Simulation summary

Mg2Pd4Pt2B (I4/mmm) by LDA → density of states within about 0.4 eV of the Fermi energy 0.511 states/eV per atom
S8 Sn2 Ta1 Zr1 (P2/m), neutral Zr antisite on the Sn site (Zr_Sn) (site 1 of 2), periodic cell with 24 atoms by HSEsol → density of states within about 0.4 eV of the Fermi energy 0.219 states/eV per atom
Cu4 Pt1 Ta1 (F-43m) by HSE (remark: doubtful: the average over energy may be far from the value at the Fermi level itself, and can even change the other way) → density of states within about 0.4 eV of the Fermi energy 0.332 states/eV per atom
Mo1 N6 Ta1 W4 (P3m1), neutral Ta vacancy (V_Ta), periodic cell with 48 atoms by HSE → density of states within about 0.4 eV of the Fermi energy 0.464 states/eV per atom
ordered LaPt2Ga0.5Al1.5 (P-4m2), neutral H in an interstitial position (H_i), periodic cell with 40 atoms by revTPSS → density of states within about 0.4 eV of the Fermi energy 0.666 states/eV per atom
TiCu2Al (Fm-3m), Ca substituting for Ti, 1 in 8 by LDA → density of states within about 0.4 eV of the Fermi energy 0.388 states/eV per atom
Co2 Ti13 (P-1), neutral Ti vacancy (V_Ti) (site 2 of 7), periodic cell with 30 atoms by HSE → density of states within about 0.4 eV of the Fermi energy 0.784 states/eV per atom
InBi (P4/nmm), As substituting for Bi, 1 in 16 by HSE → density of states within about 0.4 eV of the Fermi energy 0.249 states/eV per atom
Co1 Mo1 Ru1 Ti3 (P4mm), neutral Co antisite on the Ru site (Co_Ru), periodic cell with 24 atoms by GGA-PBEsol → density of states within about 0.4 eV of the Fermi energy 0.822 states/eV per atom
Al9 Sr1 Y2 (R-3m), Ba on the Sr site (Ba_Sr), 1-in-4 replacement by r2SCAN+SOC → density of states within about 0.4 eV of the Fermi energy 0.419 states/eV per atom
C1 Cr1 N4 Ti4 (C2/m), neutral Ti vacancy (V_Ti) (next to 1 C and 5 N), periodic cell with 30 atoms by GGA-PBEsol (remark: not the ground state; doubtful: the average over energy may be far from the value at the Fermi level itself, and can even change the other way) → density of states within about 0.4 eV of the Fermi energy 0.284 states/eV per atom
AlTaSeS3 (C2/m) by rev-vdW-DF2 → density of states within about 0.4 eV of the Fermi energy 0.178 states/eV per atom
Cu6 Pd1 Pt1 (P4/mmm), neutral Pt vacancy (V_Pt), periodic cell with 32 atoms by r²SCAN → density of states within about 0.4 eV of the Fermi energy 0.353 states/eV per atom
ordered Ba0.5Ca0.5Mg0.5Zn0.5 (F-43m) by SOGGA → density of states within about 0.4 eV of the Fermi energy 0.829 states/eV per atom
Au2AgIn2Sn (P-4m2) by OFR2 → density of states within about 0.4 eV of the Fermi energy 0.357 states/eV per atom
double perovskite Ba2CoWO6 by LDA → density of states within about 0.4 eV of the Fermi energy 0.336 states/eV per atom, spin polarization around the Fermi energy -92.12 %, largest on-site spin moment 2.569 Bohr magnetons; vs experiment: ordered moment = 2 μB (cubic double perovskite, rock-salt ordered, powder, for Co, 2 K, neutron diffraction)